crystal, space group, theory, result, measured
triclinic Hf2O5Sr, #1, "PET-MAD, harmonic, on a structure that the potential relaxed and DFT didn't", "lowest Γ-point optical phonon frequency from a machine-learned potential (negative if imaginary) 21 cm⁻¹; highest Γ-point phonon frequency without LO-TO splitting (machine-learning potential) 834 cm⁻¹; lowest cell-doubling zone-boundary phonon frequency (MLIP, imaginary modes shown as negative) 8 cm⁻¹; most negative phonon frequency (MLIP, 0 if no imaginary modes) 0 cm⁻¹; MLIP maximum phonon frequency 844 cm⁻¹; average phonon frequency from a machine-learning interatomic potential 315 cm⁻¹", -
orthorhombic GePdSn, #31, "PET-MAD, harmonic, on a structure that the potential relaxed and DFT didn't", "lowest Γ-point optical phonon frequency from a machine-learned potential (negative if imaginary) 56 cm⁻¹; highest Γ-point phonon frequency without LO-TO splitting (machine-learning potential) 218 cm⁻¹; lowest cell-doubling zone-boundary phonon frequency (MLIP, imaginary modes shown as negative) 29 cm⁻¹; most negative phonon frequency (MLIP, 0 if no imaginary modes) 0 cm⁻¹; MLIP maximum phonon frequency 218 cm⁻¹; average phonon frequency from a machine-learning interatomic potential 126 cm⁻¹", -
MgHf3Mo, P3, "PET-MAD, harmonic, on a structure that the potential relaxed and DFT didn't", "lowest Γ-point optical phonon frequency from a machine-learned potential (negative if imaginary) 9 cm⁻¹; highest Γ-point phonon frequency without LO-TO splitting (machine-learning potential) 300 cm⁻¹; lowest cell-doubling zone-boundary phonon frequency (MLIP, imaginary modes shown as negative) 4 cm⁻¹; most negative phonon frequency (MLIP, 0 if no imaginary modes) 0 cm⁻¹; MLIP maximum phonon frequency 300 cm⁻¹; average phonon frequency from a machine-learning interatomic potential 131 cm⁻¹", -
Cu2Ga5O2N, Cc, "PET-MAD, harmonic, on a structure that the potential relaxed and DFT didn't", "lowest Γ-point optical phonon frequency from a machine-learned potential (negative if imaginary) 17 cm⁻¹; highest Γ-point phonon frequency without LO-TO splitting (machine-learning potential) 696 cm⁻¹; lowest cell-doubling zone-boundary phonon frequency (MLIP, imaginary modes shown as negative) -6 cm⁻¹; MLIP maximum phonon frequency 716 cm⁻¹", -
triclinic CoMgSb6, #2, "PET-MAD, harmonic, on a structure that the potential relaxed and DFT didn't", "lowest Γ-point optical phonon frequency from a machine-learned potential (negative if imaginary) 14 cm⁻¹; highest Γ-point phonon frequency without LO-TO splitting (machine-learning potential) 325 cm⁻¹; lowest cell-doubling zone-boundary phonon frequency (MLIP, imaginary modes shown as negative) 6 cm⁻¹; most negative phonon frequency (MLIP, 0 if no imaginary modes) 0 cm⁻¹; MLIP maximum phonon frequency 326 cm⁻¹; average phonon frequency from a machine-learning interatomic potential 136 cm⁻¹", -
tetragonal BiOY, #129, "PET-MAD, harmonic, on a structure that the potential relaxed and DFT didn't", "lowest Γ-point optical phonon frequency from a machine-learned potential (negative if imaginary) -14 cm⁻¹; highest Γ-point phonon frequency without LO-TO splitting (machine-learning potential) 547 cm⁻¹; lowest cell-doubling zone-boundary phonon frequency (MLIP, imaginary modes shown as negative) -43 cm⁻¹; most negative phonon frequency (MLIP, 0 if no imaginary modes) -43 cm⁻¹; MLIP maximum phonon frequency 628 cm⁻¹", -
Ca3Ag4Si3, Amm2, "PET-MAD, harmonic, on a structure that the potential relaxed and DFT didn't", "lowest Γ-point optical phonon frequency from a machine-learned potential (negative if imaginary) 16 cm⁻¹; highest Γ-point phonon frequency without LO-TO splitting (machine-learning potential) 304 cm⁻¹; lowest cell-doubling zone-boundary phonon frequency (MLIP, imaginary modes shown as negative) 8 cm⁻¹; most negative phonon frequency (MLIP, 0 if no imaginary modes) 0 cm⁻¹; MLIP maximum phonon frequency 310 cm⁻¹; average phonon frequency from a machine-learning interatomic potential 162 cm⁻¹", -
Sr3GaO2, C2/m, "PET-OMat, harmonic, on a structure that the potential relaxed and DFT didn't", "lowest Γ-point optical phonon frequency from a machine-learned potential (negative if imaginary) -4 cm⁻¹; highest Γ-point phonon frequency without LO-TO splitting (machine-learning potential) 427 cm⁻¹; lowest cell-doubling zone-boundary phonon frequency (MLIP, imaginary modes shown as negative) -13 cm⁻¹; MLIP maximum phonon frequency 436 cm⁻¹", -
tetragonal BaF8W, #129, "PET-MAD, harmonic, on a structure that the potential relaxed and DFT didn't", "lowest Γ-point optical phonon frequency from a machine-learned potential (negative if imaginary) 60 cm⁻¹; highest Γ-point phonon frequency without LO-TO splitting (machine-learning potential) 658 cm⁻¹; lowest cell-doubling zone-boundary phonon frequency (MLIP, imaginary modes shown as negative) 39 cm⁻¹; most negative phonon frequency (MLIP, 0 if no imaginary modes) 0 cm⁻¹; MLIP maximum phonon frequency 661 cm⁻¹; average phonon frequency from a machine-learning interatomic potential 303 cm⁻¹", -
Nd2PdPb, P21/c, "PET-OMat, harmonic, on a structure that the potential relaxed and DFT didn't", "lowest Γ-point optical phonon frequency from a machine-learned potential (negative if imaginary) 26 cm⁻¹; highest Γ-point phonon frequency without LO-TO splitting (machine-learning potential) 141 cm⁻¹; lowest cell-doubling zone-boundary phonon frequency (MLIP, imaginary modes shown as negative) 13 cm⁻¹; most negative phonon frequency (MLIP, 0 if no imaginary modes) 0 cm⁻¹; MLIP maximum phonon frequency 141 cm⁻¹; average phonon frequency from a machine-learning interatomic potential 81 cm⁻¹", -
cubic N2OSr4, #227, "PET-MAD, harmonic, on a structure that the potential relaxed and DFT didn't", "lowest Γ-point optical phonon frequency from a machine-learned potential (negative if imaginary) 80 cm⁻¹; highest Γ-point phonon frequency without LO-TO splitting (machine-learning potential) 443 cm⁻¹; lowest cell-doubling zone-boundary phonon frequency (MLIP, imaginary modes shown as negative) 45 cm⁻¹; most negative phonon frequency (MLIP, 0 if no imaginary modes) 0 cm⁻¹; MLIP maximum phonon frequency 450 cm⁻¹; average phonon frequency from a machine-learning interatomic potential 209 cm⁻¹", -
Zn5N3, P-3m1, "PET-MAD, harmonic, on a structure that the potential relaxed and DFT didn't", "lowest Γ-point optical phonon frequency from a machine-learned potential (negative if imaginary) 15 cm⁻¹; highest Γ-point phonon frequency without LO-TO splitting (machine-learning potential) 749 cm⁻¹; lowest cell-doubling zone-boundary phonon frequency (MLIP, imaginary modes shown as negative) -7 cm⁻¹; MLIP maximum phonon frequency 750 cm⁻¹", -
Bi2SnS5, P21/m, "PET-MAD, harmonic, on a structure that the potential relaxed and DFT didn't", "lowest Γ-point optical phonon frequency from a machine-learned potential (negative if imaginary) -14 cm⁻¹; highest Γ-point phonon frequency without LO-TO splitting (machine-learning potential) 344 cm⁻¹; lowest cell-doubling zone-boundary phonon frequency (MLIP, imaginary modes shown as negative) -16 cm⁻¹; most negative phonon frequency (MLIP, 0 if no imaginary modes) -16 cm⁻¹; MLIP maximum phonon frequency 344 cm⁻¹", -
tetragonal Ba4CuO4, #129, "PET-MAD, harmonic, on a structure that the potential relaxed and DFT didn't", "lowest Γ-point optical phonon frequency from a machine-learned potential (negative if imaginary) 9 cm⁻¹; highest Γ-point phonon frequency without LO-TO splitting (machine-learning potential) 500 cm⁻¹; lowest cell-doubling zone-boundary phonon frequency (MLIP, imaginary modes shown as negative) -13 cm⁻¹; most negative phonon frequency (MLIP, 0 if no imaginary modes) -13 cm⁻¹; MLIP maximum phonon frequency 500 cm⁻¹", -
orthorhombic Cu2MgS5Y2, #63, "PET-MAD, harmonic, on a structure that the potential relaxed and DFT didn't", "lowest Γ-point optical phonon frequency from a machine-learned potential (negative if imaginary) 44 cm⁻¹; highest Γ-point phonon frequency without LO-TO splitting (machine-learning potential) 346 cm⁻¹; lowest cell-doubling zone-boundary phonon frequency (MLIP, imaginary modes shown as negative) 26 cm⁻¹; most negative phonon frequency (MLIP, 0 if no imaginary modes) 0 cm⁻¹; MLIP maximum phonon frequency 352 cm⁻¹; average phonon frequency from a machine-learning interatomic potential 195 cm⁻¹", -
TaNbGe2As6, C2/m, "PET-MAD, harmonic, on a structure that the potential relaxed and DFT didn't", "lowest Γ-point optical phonon frequency from a machine-learned potential (negative if imaginary) 10 cm⁻¹; highest Γ-point phonon frequency without LO-TO splitting (machine-learning potential) 308 cm⁻¹; lowest cell-doubling zone-boundary phonon frequency (MLIP, imaginary modes shown as negative) -3 cm⁻¹; MLIP maximum phonon frequency 309 cm⁻¹", -
orthorhombic tellurium dioxide (TeO2), #60, "a learned potential, harmonic, on a structure that the potential relaxed and DFT didn't", "lowest Γ-point optical phonon frequency from a machine-learned potential (negative if imaginary) 20 cm⁻¹; highest Γ-point phonon frequency without LO-TO splitting (machine-learning potential) 719 cm⁻¹; lowest cell-doubling zone-boundary phonon frequency (MLIP, imaginary modes shown as negative) 20 cm⁻¹; most negative phonon frequency (MLIP, 0 if no imaginary modes) 0 cm⁻¹; MLIP maximum phonon frequency 752 cm⁻¹; average phonon frequency from a machine-learning interatomic potential 356 cm⁻¹", "TeO2 (P41212): highest zone-centre phonon = 786 cm⁻¹ (at 85 K, by Raman scattering, on a single crystal)"
hexagonal BaSc2Sn3, #191, "PET-MAD, harmonic, on a structure that the potential relaxed and DFT didn't", "lowest Γ-point optical phonon frequency from a machine-learned potential (negative if imaginary) 44 cm⁻¹; highest Γ-point phonon frequency without LO-TO splitting (machine-learning potential) 266 cm⁻¹; lowest cell-doubling zone-boundary phonon frequency (MLIP, imaginary modes shown as negative) 30 cm⁻¹; most negative phonon frequency (MLIP, 0 if no imaginary modes) 0 cm⁻¹; MLIP maximum phonon frequency 267 cm⁻¹; average phonon frequency from a machine-learning interatomic potential 125 cm⁻¹", -
orthorhombic AgBaTa, #59, "PET-MAD, harmonic, on a structure that the potential relaxed and DFT didn't", "lowest Γ-point optical phonon frequency from a machine-learned potential (negative if imaginary) 4 cm⁻¹; highest Γ-point phonon frequency without LO-TO splitting (machine-learning potential) 154 cm⁻¹; lowest cell-doubling zone-boundary phonon frequency (MLIP, imaginary modes shown as negative) 2 cm⁻¹; most negative phonon frequency (MLIP, 0 if no imaginary modes) 0 cm⁻¹; MLIP maximum phonon frequency 160 cm⁻¹; average phonon frequency from a machine-learning interatomic potential 86 cm⁻¹", -
hexagonal SiY2, #189, "PET-OMat, harmonic, on a structure that the potential relaxed and DFT didn't", "lowest Γ-point optical phonon frequency from a machine-learned potential (negative if imaginary) 77 cm⁻¹; highest Γ-point phonon frequency without LO-TO splitting (machine-learning potential) 292 cm⁻¹; lowest cell-doubling zone-boundary phonon frequency (MLIP, imaginary modes shown as negative) 57 cm⁻¹; most negative phonon frequency (MLIP, 0 if no imaginary modes) 0 cm⁻¹; MLIP maximum phonon frequency 292 cm⁻¹; average phonon frequency from a machine-learning interatomic potential 150 cm⁻¹", -
monoclinic As4Ca3Ga3, #10, "PET-MAD, harmonic, on a structure that the potential relaxed and DFT didn't", "lowest Γ-point optical phonon frequency from a machine-learned potential (negative if imaginary) 51 cm⁻¹; highest Γ-point phonon frequency without LO-TO splitting (machine-learning potential) 279 cm⁻¹; lowest cell-doubling zone-boundary phonon frequency (MLIP, imaginary modes shown as negative) 25 cm⁻¹; most negative phonon frequency (MLIP, 0 if no imaginary modes) 0 cm⁻¹; MLIP maximum phonon frequency 281 cm⁻¹; average phonon frequency from a machine-learning interatomic potential 156 cm⁻¹", -
orthorhombic As5LaSi3, #63, "PET-MAD, harmonic, on a structure that the potential relaxed and DFT didn't", "lowest Γ-point optical phonon frequency from a machine-learned potential (negative if imaginary) 49 cm⁻¹; highest Γ-point phonon frequency without LO-TO splitting (machine-learning potential) 444 cm⁻¹; lowest cell-doubling zone-boundary phonon frequency (MLIP, imaginary modes shown as negative) 26 cm⁻¹; most negative phonon frequency (MLIP, 0 if no imaginary modes) 0 cm⁻¹; MLIP maximum phonon frequency 453 cm⁻¹; average phonon frequency from a machine-learning interatomic potential 207 cm⁻¹", -
orthorhombic Bi2O7Ru, #63, "PET-MAD, harmonic, on a structure that the potential relaxed and DFT didn't", "lowest Γ-point optical phonon frequency from a machine-learned potential (negative if imaginary) 53 cm⁻¹; highest Γ-point phonon frequency without LO-TO splitting (machine-learning potential) 987 cm⁻¹; lowest cell-doubling zone-boundary phonon frequency (MLIP, imaginary modes shown as negative) 16 cm⁻¹; most negative phonon frequency (MLIP, 0 if no imaginary modes) 0 cm⁻¹; MLIP maximum phonon frequency 987 cm⁻¹; average phonon frequency from a machine-learning interatomic potential 321 cm⁻¹", -
BaTi2PdAs4, P-1, "a learned potential, harmonic, on a structure that the potential relaxed and DFT didn't", "lowest Γ-point optical phonon frequency from a machine-learned potential (negative if imaginary) 23 cm⁻¹; highest Γ-point phonon frequency without LO-TO splitting (machine-learning potential) 293 cm⁻¹; lowest cell-doubling zone-boundary phonon frequency (MLIP, imaginary modes shown as negative) 12 cm⁻¹; most negative phonon frequency (MLIP, 0 if no imaginary modes) 0 cm⁻¹; MLIP maximum phonon frequency 293 cm⁻¹; average phonon frequency from a machine-learning interatomic potential 159 cm⁻¹", -
tetragonal InMgN, #129, "PET-MAD, harmonic, on a structure that the potential relaxed and DFT didn't", "lowest Γ-point optical phonon frequency from a machine-learned potential (negative if imaginary) 95 cm⁻¹; highest Γ-point phonon frequency without LO-TO splitting (machine-learning potential) 635 cm⁻¹; lowest cell-doubling zone-boundary phonon frequency (MLIP, imaginary modes shown as negative) 30 cm⁻¹; most negative phonon frequency (MLIP, 0 if no imaginary modes) 0 cm⁻¹; MLIP maximum phonon frequency 644 cm⁻¹; average phonon frequency from a machine-learning interatomic potential 303 cm⁻¹", -
monoclinic Cu3O3Y, #13, "PET-MAD, harmonic, on a structure that the potential relaxed and DFT didn't", "lowest Γ-point optical phonon frequency from a machine-learned potential (negative if imaginary) 41 cm⁻¹; highest Γ-point phonon frequency without LO-TO splitting (machine-learning potential) 668 cm⁻¹; lowest cell-doubling zone-boundary phonon frequency (MLIP, imaginary modes shown as negative) 24 cm⁻¹; most negative phonon frequency (MLIP, 0 if no imaginary modes) 0 cm⁻¹; MLIP maximum phonon frequency 677 cm⁻¹; average phonon frequency from a machine-learning interatomic potential 286 cm⁻¹", -
trigonal BiO6Ti2, #162, "PET-MAD, harmonic, on a structure that the potential relaxed and DFT didn't", "lowest Γ-point optical phonon frequency from a machine-learned potential (negative if imaginary) 75 cm⁻¹; highest Γ-point phonon frequency without LO-TO splitting (machine-learning potential) 735 cm⁻¹; lowest cell-doubling zone-boundary phonon frequency (MLIP, imaginary modes shown as negative) 55 cm⁻¹; most negative phonon frequency (MLIP, 0 if no imaginary modes) 0 cm⁻¹; MLIP maximum phonon frequency 764 cm⁻¹; average phonon frequency from a machine-learning interatomic potential 358 cm⁻¹", -
MgSc3GeN5, Pm, "PET-MAD, harmonic, on a structure that the potential relaxed and DFT didn't", "lowest Γ-point optical phonon frequency from a machine-learned potential (negative if imaginary) -107 cm⁻¹; highest Γ-point phonon frequency without LO-TO splitting (machine-learning potential) 838 cm⁻¹; lowest cell-doubling zone-boundary phonon frequency (MLIP, imaginary modes shown as negative) -107 cm⁻¹; most negative phonon frequency (MLIP, 0 if no imaginary modes) -107 cm⁻¹; MLIP maximum phonon frequency 838 cm⁻¹", -
monoclinic Au2Co2Se5, #6, "a learned potential, harmonic, on a structure that the potential relaxed and DFT didn't", "lowest Γ-point optical phonon frequency from a machine-learned potential (negative if imaginary) -5 cm⁻¹; highest Γ-point phonon frequency without LO-TO splitting (machine-learning potential) 286 cm⁻¹; lowest cell-doubling zone-boundary phonon frequency (MLIP, imaginary modes shown as negative) -14 cm⁻¹; most negative phonon frequency (MLIP, 0 if no imaginary modes) -14 cm⁻¹; MLIP maximum phonon frequency 290 cm⁻¹", -
TiSi2N4, P-3m1, "PET-MAD, harmonic, on a structure that the potential relaxed and DFT didn't", "lowest Γ-point optical phonon frequency from a machine-learned potential (negative if imaginary) 148 cm⁻¹; highest Γ-point phonon frequency without LO-TO splitting (machine-learning potential) 982 cm⁻¹; lowest cell-doubling zone-boundary phonon frequency (MLIP, imaginary modes shown as negative) 44 cm⁻¹; most negative phonon frequency (MLIP, 0 if no imaginary modes) 0 cm⁻¹; MLIP maximum phonon frequency 982 cm⁻¹; average phonon frequency from a machine-learning interatomic potential 545 cm⁻¹", -
Ti2O3(SO4), C2/c, "PET-MAD, harmonic, on a structure that the potential relaxed and DFT didn't", "lowest Γ-point optical phonon frequency from a machine-learned potential (negative if imaginary) 73 cm⁻¹; highest Γ-point phonon frequency without LO-TO splitting (machine-learning potential) 1241 cm⁻¹; lowest cell-doubling zone-boundary phonon frequency (MLIP, imaginary modes shown as negative) 50 cm⁻¹; MLIP maximum phonon frequency 1241 cm⁻¹", -
hexagonal BaF8O2V2, #177, "a learned potential, harmonic, on a structure that the potential relaxed and DFT didn't", "lowest Γ-point optical phonon frequency from a machine-learned potential (negative if imaginary) -47 cm⁻¹; highest Γ-point phonon frequency without LO-TO splitting (machine-learning potential) 1094 cm⁻¹; lowest cell-doubling zone-boundary phonon frequency (MLIP, imaginary modes shown as negative) -48 cm⁻¹; most negative phonon frequency (MLIP, 0 if no imaginary modes) -48 cm⁻¹; MLIP maximum phonon frequency 1094 cm⁻¹", -